Computed values

TPSS gives FeRh4Si2 (R-3m) an average volume per atom of 13.7 Å3/atom. rVV10 predicts that C6H2B2Cl2Se4 (P-1) (at 2 GPa) has an average volume per atom of 16.6 Å3/atom. PBEsol predicts that TaV3Co4Ge4 (Cc) has an average volume per atom of 12.8 Å3/atom. HSE06 gives chalcopyrite CuGaS2 an average volume per atom of 18.9 Å3/atom. In the lab, CuGaS2 (I-42d) shows a volume of 18.75 Å³/atom (diffraction). HSE06 predicts that Ba2SnTiO6 (Fm-3m) has an average volume per atom of 13.3 Å3/atom. rev-vdW-DF2 gives B2Cl3I3 (P-6) an average volume per atom of 34.9 Å3/atom. r2SCAN gives BaZrO3 (I4/mcm) an average volume per atom of 14.9 Å3/atom. In the lab, BaZrO3 (Pm-3m) shows a volume of 14.73 Å³/atom (diffraction). r2SCAN predicts that LaCrO4 (I41/a) (NSP calculation) has an average volume per atom of 13.4 Å3/atom.